r2SCAN meta-GGA gives CrZn3N4 (Pmn2_1, #31) an ε∞ of 8.75, an ionic dielectric constant ε_ion of 8.25, an index of refraction of 2.96, an optical anisotropy Δn of 0.124, a reflectance in the transparent region below the gap of 0.245 and an αe of 15.5 Å³ per formula unit. r2SCAN meta-GGA gives CoSrB (P4/nmm, #129) an energy of the highest-frequency phonon mode of 81 meV. HSE06+SOC predicts that electrons in KLaGeS4 (P21) has a thermoelectric power at 900 K and a carrier density of 1e+18 cm⁻³ of -682 μV K⁻¹, a thermoelectric power at 900 K and a carrier density of 1e+19 cm⁻³ of -484 μV K⁻¹, a thermoelectric power at 900 K and a carrier density of 1e+20 cm⁻³ of -288 μV K⁻¹ and a thermoelectric power at 900 K and a carrier density of 1e+21 cm⁻³ of -105 μV K⁻¹. r2SCAN+rVV10 gives Ga4TeSe3 (P6_3mc, #186) (temp. 600 K) a median speed of heat-carrying phonons along the highest-κ direction of 1.6 km/s and a median lifetime of the phonons responsible for heat conduction along the easiest heat-flow direction of 19 ps. r2SCAN meta-GGA predicts that Ta3La2O8S2 (Pnnm, #58) (temp. 600 K) has a third-order anharmonic force in classically sampled thermal configurations as a percent of the harmonic force of 21, a % of heat-carrying phonon scattering from 4ph processes of 7 and a coherences' conductivity κC as a percentage of total lattice thermal conductivity of 28. r2SCAN+rVV10 predicts that V2Te9 (C2/c, #15) has a net magnetization of 0.00 μ_B/atom. r2SCAN meta-GGA gives MgSrH4 (Cmc2_1, #36) (remark: signs depend on the cell's orientation) an electronic EO coefficient r33^el of -1.10 pm/V, an electronic EO coefficient r42^el of -0.08 pm/V, an electronic EO coefficient r13^el of 0.03 pm/V, an electronic EO coefficient r23^el of -0.08 pm/V and an electronic EO coefficient r51^el of 0.03 pm/V. HSE06+SOC gives positive charge carriers (holes) in scheelite-type silver pertechnetate a thermoelectric power at 300 K and a carrier density of 1e+18 cm⁻³ of 771 μV K⁻¹, a thermoelectric power at 300 K and a carrier density of 1e+19 cm⁻³ of 572 μV K⁻¹, a thermoelectric power at 300 K and a carrier density of 1e+20 cm⁻³ of 375 μV K⁻¹ and a thermoelectric power at 300 K and a carrier density of 1e+21 cm⁻³ of 181 μV K⁻¹. HSE06+SOC predicts that holes in Ba3SeS2 (P-3m1) has a thermoelectric power at 900 K and a carrier density of 1e+18 cm⁻³ of 752 μV K⁻¹, a thermoelectric power at 900 K and a carrier density of 1e+19 cm⁻³ of 554 μV K⁻¹, a thermoelectric power at 900 K and a carrier density of 1e+20 cm⁻³ of 358 μV K⁻¹ and a thermoelectric power at 900 K and a carrier density of 1e+21 cm⁻³ of 179 μV K⁻¹. r2SCAN meta-GGA gives Hf3N4 (hafnium(IV) nitride) (C2/m, #12) a mean atomic volume of 13.1 Å3/atom. When Hf3N4 (I-43d) is measured, the volume is 10.75 Å³/atom (diffraction). r2SCAN meta-GGA predicts that CuLaO3 (Pbcm, #57) has a maximum polar LO phonon wavenumber of 680 1/cm. r2SCAN+rVV10 predicts that MoRb2O2S2 (C2/c, #15) has a square root of the a-axis mean-square displacement of Rb at 298 K of 0.163 Å, a b-axis RMS displacement of Rb at 298 K of 0.151 Å, an rms displacement of Rb along c at 298 K of 0.160 Å, a square root of the a-axis mean-square displacement of Mo at 298 K of 0.142 Å, a b-axis RMS displacement of Mo at 298 K of 0.119 Å and an rms displacement of Mo along c at 298 K of 0.134 Å.